DFT-HSE06 gives a neutral As vacancy in SrBiAsO5 (space group P-1) (32-atom cell) a calculated widest band gap in the vicinity of the Fermi level of 2.455 eV, a calculated energy of the lowest unoccupied state relative to the highest occupied state of 2.455 eV, a net magnetic moment of the simulation cell (spin only) of 1 μ_B and a largest local spin magnetic moment μ_spin of 0.330 μ_B.
HISS gives the point defect N_O in rhombohedral Sr2ScRuO6 (space group R-3) (substituted fraction x = 1/18) (remark: not the ground state; doubtful: the cell isn't fully relaxed) a calculated widest band gap in the vicinity of the Fermi level of 2.451 eV, a calculated energy of the lowest unoccupied state relative to the highest occupied state of 2.451 eV, a net magnetic moment of the simulation cell (spin only) of 6 μ_B and a largest local spin magnetic moment μ_spin of 1.926 μ_B.
r²SCAN+D3(BJ)-ATM predicts that a neutral Cu interstitial in CaSe2O5 (space group C2/c) (32-atom cell) has a calculated widest band gap in the vicinity of the Fermi level of 1.293 eV and a calculated energy of the lowest unoccupied state relative to the highest occupied state of 1.293 eV.
HISS gives tetragonal Ga2S2Se (space group I41md) a calculated widest band gap in the vicinity of the Fermi level of 3.972 eV and a calculated energy of the lowest unoccupied state relative to the highest occupied state of 3.972 eV.
r²SCAN+D3(BJ) gives a neutral N vacancy (next to 3 In and 1 Sc) in ScIn4AlN6 (space group C2) (36-atom cell) a calculated widest band gap in the vicinity of the Fermi level of 1.272 eV and a calculated energy of the lowest unoccupied state relative to the highest occupied state of 0.112 eV.
DFT-HSE06 predicts that orthorhombic Ga2Al5BAs8 (space group Fmm2) has a calculated widest band gap in the vicinity of the Fermi level of 1.832 eV and a calculated energy of the lowest unoccupied state relative to the highest occupied state of 1.832 eV.
DFT-HSE06 gives the point defect V_Sc^{0} in monoclinic RbScCr2O8 (space group C2/m) (supercell size: 48 atoms) (remark: doubtful: the cell, or its vacuum, may be too small for this result) a calculated widest band gap in the vicinity of the Fermi level of 2.274 eV, a calculated energy of the lowest unoccupied state relative to the highest occupied state of 0.401 eV, a net magnetic moment of the simulation cell (spin only) of 1 μ_B and a largest local spin magnetic moment μ_spin of 0.143 μ_B.
BLYP gives the point defect Mn_Fe in orthorhombic K2FeC4O4 (space group Fddd) (substituted fraction x = 1/4) a calculated widest band gap in the vicinity of the Fermi level of 2.872 eV and a calculated energy of the lowest unoccupied state relative to the highest occupied state of 0.186 eV.
HSEsol predicts that rhombohedral MgCN2 (space group R-3m) has a calculated widest band gap in the vicinity of the Fermi level of 5.023 eV and a calculated energy of the lowest unoccupied state relative to the highest occupied state of 5.023 eV.
PBE0 predicts that B-Ta2O5 has a calculated widest band gap in the vicinity of the Fermi level of 5.491 eV and a calculated energy of the lowest unoccupied state relative to the highest occupied state of 5.491 eV. When Ta2O5 (phase not stated) is measured, the band gap is 3.85 eV (crystalline).
SCAN+rVV10 gives Ta substituting for Lu in scheelite-type LuVO4 (space group I41/a) (1 in 4) a calculated widest band gap in the vicinity of the Fermi level of 1.760 eV and a calculated energy of the lowest unoccupied state relative to the highest occupied state of 0.000 eV. In experiments on undoped LuVO4 (I41/amd), the band gap is 3.87 eV (luminescence excitation spectra).
HSE06+SOC gives the point defect Mn_Cd in rhombohedral CdCN2 (space group R-3m) (x_Mn = 6.25%) a calculated widest band gap in the vicinity of the Fermi level of 3.424 eV, a calculated energy of the lowest unoccupied state relative to the highest occupied state of 3.424 eV, a net magnetic moment of the simulation cell (spin only) of 4.999 μ_B, a largest local spin magnetic moment μ_spin of 4.565 μ_B and a maximum on-site orbital magnetic moment (absolute value) of 0.001 μ_B.
DFT-HSE06 predicts that the point defect P_Te (next to 1 Cd and 3 Zn) in monoclinic CdZnSeTe (space group Pm) (substituted fraction x = 1/8) has a calculated widest band gap in the vicinity of the Fermi level of 1.541 eV and a calculated energy of the lowest unoccupied state relative to the highest occupied state of 0.000 eV.
DFT-HSE06 predicts that the point defect Mo_In in chalcopyrite AgInS2 (space group I-42d) (substituted fraction x = 1/8) has a calculated widest band gap in the vicinity of the Fermi level of 0.539 eV, a net magnetic moment of the simulation cell (spin only) of 1.001 μ_B and a largest local spin magnetic moment μ_spin of 0.794 μ_B. As measured, undoped AgInS2 (chalcopyrite, I-42d) has a band gap of 1.9 eV (direct, at unspecified low temperature, electroreflectance).
B3LYP predicts that triclinic Cs6Pt3CP5 (space group P1) (two solute atoms far from each other) has a calculated widest band gap in the vicinity of the Fermi level of 1.180 eV and a calculated energy of the lowest unoccupied state relative to the highest occupied state of 1.180 eV.
mBEEF predicts that a neutral Ti vacancy in La2Ti2O7 (space group C2/m) (33-atom cell) has a calculated widest band gap in the vicinity of the Fermi level of 2.529 eV and a calculated energy of the lowest unoccupied state relative to the highest occupied state of 2.529 eV. In the lab, undoped La2Ti2O7 (monoclinic perovskite, P21) shows a band gap of 3.8 eV.
vdW-DF-cx predicts that H substituting for O (site 3 of 4) in CaAl2O4 (space group P21/m) (12.5% H) has a calculated widest band gap in the vicinity of the Fermi level of 4.262 eV.
DD-r²SCANH+SOC gives Zn substituting for Cd in Cu2CdGeS2Se2 (space group C2) (1 in 4) a calculated widest band gap in the vicinity of the Fermi level of 1.088 eV and a calculated energy of the lowest unoccupied state relative to the highest occupied state of 1.088 eV.
r²SCAN+rVV10 predicts that the point defect Te_Bi in orthorhombic Cs2AuBi (space group Cmcm) (substituted fraction x = 1/8) (remark: doubtful: the moment doesn't fit the electron count, so bands are partly filled on this k-mesh) has a calculated widest band gap in the vicinity of the Fermi level of 0.756 eV and a calculated energy of the lowest unoccupied state relative to the highest occupied state of 0.000 eV.
DFT-HSE06 predicts that triclinic Ga4Al4P7As (space group P1) has a calculated widest band gap in the vicinity of the Fermi level of 2.196 eV and a calculated energy of the lowest unoccupied state relative to the highest occupied state of 2.196 eV.
DFT-HSE06 predicts that the point defect F_i^{0} in trigonal SrCoAsO6 (space group P312) (supercell size: 27 atoms) has a calculated widest band gap in the vicinity of the Fermi level of 1.857 eV, a calculated energy of the lowest unoccupied state relative to the highest occupied state of 1.857 eV, a net magnetic moment of the simulation cell (spin only) of 3 μ_B and a largest local spin magnetic moment μ_spin of 1.438 μ_B.
DFT-r2SCAN gives hexagonal YGaO3 (space group P63cm) a calculated widest band gap in the vicinity of the Fermi level of 3.675 eV and a calculated energy of the lowest unoccupied state relative to the highest occupied state of 3.675 eV.
RS-DDH predicts that a neutral F interstitial in Ag3TiF7 (space group R3m) (33-atom cell) has a calculated widest band gap in the vicinity of the Fermi level of 2.162 eV, a net magnetic moment of the simulation cell (spin only) of 1 μ_B and a largest local spin magnetic moment μ_spin of 0.237 μ_B.
DFT-HSE06 gives the point defect Li_Sb in chalcostibite CuSbS2 (substituted fraction x = 1/8) a calculated widest band gap in the vicinity of the Fermi level of 1.432 eV and a calculated energy of the lowest unoccupied state relative to the highest occupied state of 0.000 eV. Experiment gives undoped CuSbS2 (Pnma) a band gap of 1.5 eV (approximate).
GFN1-xTB (tight binding) gives the point defect V_Ag^{0} (site 2 of 2) in β-Ag2HgI4 (supercell size: 35 atoms) a calculated widest band gap in the vicinity of the Fermi level of 3.351 eV and a calculated energy of the lowest unoccupied state relative to the highest occupied state of 0.000 eV. Measurements on Ag2HgI4 (I-4) find a band gap of 2.45 eV (nanostructure, diffuse reflectance).
DFT-HSE06 gives Hf substituting for Ca in orthorhombic CaZrO3 (space group Pnma) (1 in 8) a calculated widest band gap in the vicinity of the Fermi level of 5.686 eV and a calculated energy of the lowest unoccupied state relative to the highest occupied state of 0.000 eV.
r²SCAN+D3(BJ) gives the point defect V_Lu^{0} (site 1 of 2) in orthorhombic Lu2Te3 (space group Fddd) (supercell size: 40 atoms) a calculated widest band gap in the vicinity of the Fermi level of 0.994 eV and a calculated energy of the lowest unoccupied state relative to the highest occupied state of 0.000 eV.
DFT-HSE06 predicts that the point defect N_O (site 1 of 3) in orthorhombic Y3O4Cl (space group Cmcm) (substituted fraction x = 1/16) has a calculated widest band gap in the vicinity of the Fermi level of 2.710 eV, a calculated energy of the lowest unoccupied state relative to the highest occupied state of 2.710 eV, a net magnetic moment of the simulation cell (spin only) of 1 μ_B and a largest local spin magnetic moment μ_spin of 0.733 μ_B.
r²SCANh predicts that MgB4 (space group Pnma) has a calculated widest band gap in the vicinity of the Fermi level of 0.794 eV and a calculated energy of the lowest unoccupied state relative to the highest occupied state of 0.794 eV.
DFT-r2SCAN predicts that the point defect N_O (next to 2 Sc and 1 Ta) in orthorhombic Sc2TaNbO8 (space group Immm) (x_N = 4.17%) has a calculated widest band gap in the vicinity of the Fermi level of 1.284 eV and a calculated energy of the lowest unoccupied state relative to the highest occupied state of 1.284 eV.
DD-r²SCANH predicts that Ba5Nb4O15 (space group P-3m1) has a calculated widest band gap in the vicinity of the Fermi level of 4.918 eV and a calculated energy of the lowest unoccupied state relative to the highest occupied state of 4.918 eV. Experiment gives Ba5Nb4O15 (P-3m1) a band gap of 3.85 eV (layered perovskite).
mBJ gives the point defect Al_Ga in tetragonal AgGaSe2 (space group P-4m2) (substituted fraction x = 1/8) a calculated widest band gap in the vicinity of the Fermi level of 1.112 eV and a calculated energy of the lowest unoccupied state relative to the highest occupied state of 1.112 eV. In the lab, undoped AgGaSe2 (chalcopyrite, I-42d) shows a band gap of 1.8 eV (298 K, direct).